Computed values

[r²SCAN] K4BN2Cl in Cmmm, no spin: volume = 22.6 Å³/atom
[r²SCAN] cubic GaIrMn6 in Fm-3m, no. 225: volume = 14.1 Å³/atom
[r2SCAN+U+rVV10] monoclinic CoO3Sb in Pc, no. 7: volume = 12.3 Å³/atom
[r²SCAN] rhombohedral Pd3Se2 in R32, no. 155: volume = 18.9 Å³/atom
[r2SCAN+rVV10] trigonal O6Pb2Ti in P321, no. 150: volume = 12.4 Å³/atom
[r²SCAN] tetragonal As2LaV in P4/nmm, no. 129: volume = 21.6 Å³/atom
[r²SCAN] Zr3TaRe6Zn2 in P3m1: volume = 16.7 Å³/atom
[r²SCAN] WC-type rhenium monocarbide: volume = 10.0 Å³/atom
[r²SCAN] tetragonal GeLi8N2O3 in I-4m2, no. 119: volume = 8.4 Å³/atom
[r²SCAN] triclinic CS4Sc4 in P-1, no. 2: volume = 17.9 Å³/atom
[r2SCANh] orthorhombic barium titanium sulfide in Cmc21, no. 36: volume = 23.3 Å³/atom; vs experiment: BaTiS3 (P63/mmc): volume 22.92 Å³/atom (diffraction)
[r2SCAN+rVV10] orthorhombic AlMoNbO7 in P21212, no. 18: volume = 11.4 Å³/atom
[r2SCAN+U] cubic Fe3MoO6 in Ia-3, no. 206: volume = 10.9 Å³/atom
[r²SCAN] orthorhombic BaMnN3Ta in Pnma, no. 62: volume = 14.8 Å³/atom
[r2SCAN+D4] triclinic C16H2O6N16Se18S2 in P-1, no. 2: volume = 17.8 Å³/atom
[r²SCAN] c-Zr3N4 in I-43d: volume = 11.1 Å³/atom; vs experiment: volume 10.94 Å³/atom (diffraction)